Computed values

[PBE+D3(BJ)] monoclinic As₂O₇Zn₂ (C2/m), +1.2% biaxial strain parallel to (010): reciprocal of the direction-averaged inverse hole effective mass = 1.732 mₑ
[rSCAN] rhombohedral B₄Fe₃LaO₁₂ (R32), +0.75% biaxial strain parallel to (0001) (remark: not the ground state; doubtful): reciprocal of the direction-averaged inverse hole effective mass = 2.486 mₑ
[optB88-vdW] I-AuBr (I4₁/amd), -1.5% biaxial strain parallel to (001): reciprocal of the direction-averaged inverse hole effective mass = 0.483 mₑ, energy difference ΔE with respect to the unstrained lattice = 0.950 meV atom⁻¹, mean in-plane stress (negative in compression) = -0.356 GPa
[PBE+U] hexagonal ordered Hg₀.₅Zn₀.₅S (P6₃mc), pressure: 1.5 GPa: reciprocal of the direction-averaged inverse hole effective mass = 0.246 mₑ
[LDA] tetragonal AlNbO₆Sr₂ (P4/mmm), with the lattice vectors of Sr₂ScNbO₆: reciprocal of the direction-averaged inverse hole effective mass = 1.348 mₑ
[optB86b-vdW] rhombohedral HfO₄Sn (R3̄m): reciprocal of the direction-averaged inverse hole effective mass = 1.125 mₑ
[AM05] wurtzite AlSb: reciprocal of the direction-averaged inverse hole effective mass = 0.209 mₑ [observed: AlSb (F-43m): hole mass = 0.4 m_e]
[PBEsol] orthorhombic CaO₄Zn₃ (Amm2), +2% biaxial strain parallel to (010): reciprocal of the direction-averaged inverse hole effective mass = 0.664 mₑ, energy difference ΔE with respect to the unstrained lattice = 5.796 meV atom⁻¹, mean in-plane stress (negative in compression) = 3.498 GPa
[PBE] Zn2TeS (P-4m2): reciprocal of the direction-averaged inverse hole effective mass = 0.229 mₑ
[PBE] monoclinic Mg₆Se₈SnZn (C2/m), -1% biaxial strain parallel to (001) (remark: doubtful: the gap is so narrow that the bands may be inverted): reciprocal of the direction-averaged inverse hole effective mass = 0.589 mₑ
[r2SCAN] KScHf2O6 (Amm2): reciprocal of the direction-averaged inverse hole effective mass = 1.754 mₑ
[PBE] hexagonal NaPSn (P6₃mc): reciprocal of the direction-averaged inverse hole effective mass = 0.447 mₑ
[PW91] tetragonal Au₂O₄Sr (I4₁/a) (remark: doubtful): reciprocal of the direction-averaged inverse hole effective mass = 2.739 mₑ
[r2SCAN] orthorhombic AlAs₂GaIn₂P₂ (Pmm2): reciprocal of the direction-averaged inverse hole effective mass = 0.197 mₑ
[PBE+D3(BJ)] rhombohedral GaInO₄Zn (R3m), -3% axial strain in the [112̄0] direction: reciprocal of the direction-averaged inverse hole effective mass = 1.080 mₑ
[r2SCAN] cubic ordered Ga₀.₂₅Al₀.₇₅N (P4̄3m), [001]–[110] shear strain: +5.4%: reciprocal of the direction-averaged inverse hole effective mass = 0.683 mₑ, energy difference ΔE with respect to the unstrained lattice = 18.05 meV atom⁻¹, shear stress = 10.07 GPa
[PBE] orthorhombic BiInS₂Te (Imm2), pressure: 2 GPa (remark: doubtful): reciprocal of the direction-averaged inverse hole effective mass = 0.845 mₑ
[r2SCAN] orthorhombic Hf₂O₈TiZr (Pmm2), pressure: 4.5 GPa: reciprocal of the direction-averaged inverse hole effective mass = 1.583 mₑ
[LDA] NaAg2PS4 (I-42m): reciprocal of the direction-averaged inverse hole effective mass = 0.611 mₑ
[PBEsol] tetragonal HfO₆Sr₂Ti (P4/mmm), pressure: 5 GPa (remark: doubtful): reciprocal of the direction-averaged inverse hole effective mass = 1.204 mₑ
[PBE+D3(BJ)] CrO3 (Ama2) (remark: doubtful): reciprocal of the direction-averaged inverse hole effective mass = 2.540 mₑ
[LDA] α-Ga₂O₃ (R3̄c), -1% axial strain in the [0001] direction: reciprocal of the direction-averaged inverse hole effective mass = 1.385 mₑ
[PBEsol] GaSb, pressure: 3 GPa: reciprocal of the direction-averaged inverse hole effective mass = 0.055 mₑ [observed: GaSb (F-43m) at ambient pressure: hole mass = 0.28 mₑ (of the heavy holes)]
[PBE+D3(BJ)] orthorhombic ordered W₀.₇₅Mo₀.₂₅S₂ (Pmm2), +0.8% biaxial strain parallel to (010): reciprocal of the direction-averaged inverse hole effective mass = 0.631 mₑ, energy difference ΔE with respect to the unstrained lattice = 2.048 meV atom⁻¹, mean in-plane stress (negative in compression) = 2.316 GPa
[r2SCAN] rhombohedral GaInO₆Zn₃ (R3m): reciprocal of the direction-averaged inverse hole effective mass = 0.850 mₑ
[LDA] orthorhombic I₄LaLi (Pmc2₁) (remark: doubtful): reciprocal of the direction-averaged inverse hole effective mass = 1.308 mₑ
[PBE+D3] demicheleite-(Cl) (BiClS), pressure: 1.5 GPa: reciprocal of the direction-averaged inverse hole effective mass = 0.609 mₑ
[SCAN] CsInMoS4 (F-43m): reciprocal of the direction-averaged inverse hole effective mass = 0.793 mₑ
[PBE] monoclinic GeIn₂O₇Si (Cm) (remark: doubtful): reciprocal of the direction-averaged inverse hole effective mass = 2.257 mₑ
[PBEsol] In4GaP5 (Imm2), -2.4% uniaxial strain along [001]: reciprocal of the direction-averaged inverse hole effective mass = 0.143 mₑ, energy difference ΔE with respect to the unstrained lattice = 2.707 meV atom⁻¹, uniaxial stress σ (positive in tension) = -1.427 GPa
[PBE] tetragonal Ba₂O₆SnZr (P4/mmm) (remark: doubtful): reciprocal of the direction-averaged inverse hole effective mass = 1.222 mₑ
[PBE] orthorhombic ordered Sn₀.₅Si₀.₅O₂ (Imm2) (remark: doubtful): reciprocal of the direction-averaged inverse hole effective mass = 2.732 mₑ